First-principles data

[DFT (PBEsol)] MnSb2F12, isolated sheet, -0.75% in-plane uniaxial strain perpendicular to the shortest lattice vector: magnetic moment = 0.33 μB/atom
[DFT (PBEsol)] trigonal In2GaN3 [P3m1]: lattice constant a = 3.417 Å, lattice constant c = 16.75 Å, density = 6.695 g/cm³, mean distance to the nearest neighbour = 2.055 Å
[DFT (PBE)] B2 CoFe [Pm-3m], -1.2% biaxial strain in the (001) plane: computed band gap = 0.00 eV [expt.: unstrained CoFe (phase not stated): band gap 0 eV (metallic, no gap)]
[PET-OMat-S (machine-learned potential)] corundum-type divanadium trioxide, uniaxial strain ∥ [0001]: +1.5%: volume = 10.8 Å³/atom [expt.: unstrained V2O3 (R-3c): volume 9.91 Å³/atom (diffraction)]
[PET-MAD-S 1.6 (machine-learned potential)] orthorhombic Ag2ZnSnS4 (AZTS) [Pmn2_1]: lowest optical phonon at the zone centre (negative if imaginary) = 27.47 cm⁻¹
[DFT (PBE)] tetragonal Sr2TiRuO6 [I4/m] (remark: doubtful): density of states within about 0.2 eV of the Fermi level = 0.248 states/eV per atom, largest spin moment on one atom = 1.369 μB
[DFT-LDA] orthorhombic FeCuSi2 [Pmn2_1] (remark: doubtful: it includes the strain energy of another functional's geometry): formation energy = -0.20 eV/atom
[DFT (PBE)] face-centered cubic copper: bulk modulus = 140 GPa [expt.: bulk modulus 140 GPa (fcc)]
[SevenNet-0 (machine-learned potential)] orthorhombic IrNi3Si8 [Cmmm]: bulk modulus = 147 GPa
[MACE-MPA-0 (machine-learned potential)] tetragonal SnHgS2 [P4/mmm] (remark: without LO-TO splitting): highest zone-center phonon = 158 cm-1
[r2SCAN+rVV10] monoclinic VPt2Se6 [C2/m]: density of states within about 0.2 eV of the Fermi level = 0.346 states/eV per atom, spin polarisation near the Fermi level = 45.60 %, largest spin moment on one atom = 1.697 μB
[PET-OMat-S+D3(BJ) (machine-learned potential)] GeSn5N8 [Pm]: lowest optical phonon at the zone centre (negative if imaginary) = -143.7 cm⁻¹
[Tersoff (force field)] orthorhombic ordered Ge0.3Si0.7 [Imm2], +1.6% equibiaxial strain in (001), other strain components zero: energy relative to the unstrained cell = 6.648 meV/atom, mean in-plane stress, positive in tension = 3.101 GPa
[PET-OMAD-S (machine-learned potential)] trigonal TaSiC2 [P3m1]: formation energy = 0.09 eV/atom
[HSE06 hybrid DFT] MnFeP2S6, isolated sheet: computed band gap = 0.00 eV
[r2SCAN meta-GGA] NiAs-type nickel bismuthide [P6_3/mmc], uniaxial strain ∥ [0001]: -2%: lowest optical phonon at the zone centre (negative if imaginary) = 92.09 cm⁻¹
[r2SCAN meta-GGA] monoclinic TaWN2 [Cm], (001) biaxial strain, ε = +0.8%: lattice constant a = 17.02 Å, lattice constant b = 3.135 Å, lattice constant c = 5.568 Å, density = 13.17 g/cm³, mean distance to the nearest neighbour = 2.019 Å, shortest distance from Ta to its first shell of neighbours = 2.003 Å
[PBEsol0] α-caesium lead triiodide: computed band gap = 2.34 eV
[DFT (PBE)] In4SbP3 [P-43m] (remark: doubtful): lowest optical phonon at the zone centre (negative if imaginary) = 62.91 cm⁻¹
[DFT (PBEsol)] rhombohedral ordered TiPtGe0.6Si0.4 [R3m], (0001) biaxial strain, ε = +2.4%: electron effective mass = 0.57 m_e
[r2SCAN+rVV10] Nb4SSe7 [Pm] (remark: doubtful: it includes the strain energy of another functional's geometry): formation energy = -0.99 eV/atom
[DFT (PBE)] tetragonal NaLaSn2O6 [I-42m]: lattice constant a = 5.671 Å, lattice constant c = 8.285 Å, density = 6.174 g/cm³, mean distance to the nearest neighbour = 2.167 Å
[rev-vdW-DF2] trigonal ordered W0.5Mo0.5Se0.25Te1.75 [P3m1], (0001) biaxial strain, ε = +1%: lattice constant a = 3.552 Å, lattice constant c = 27.83 Å, density = 8.366 g/cm³, mean distance to the nearest neighbour = 2.716 Å, shortest distance from W to its first shell of neighbours = 2.591 Å, longest distance from W to its first shell of neighbours = 2.752 Å
[DFT-LDA] tetragonal ordered Mg0.2Cd0.8Se0.4Te0.6 [I-4m2] (remark: doubtful: it includes the strain energy of another functional's geometry): formation energy = -0.55 eV/atom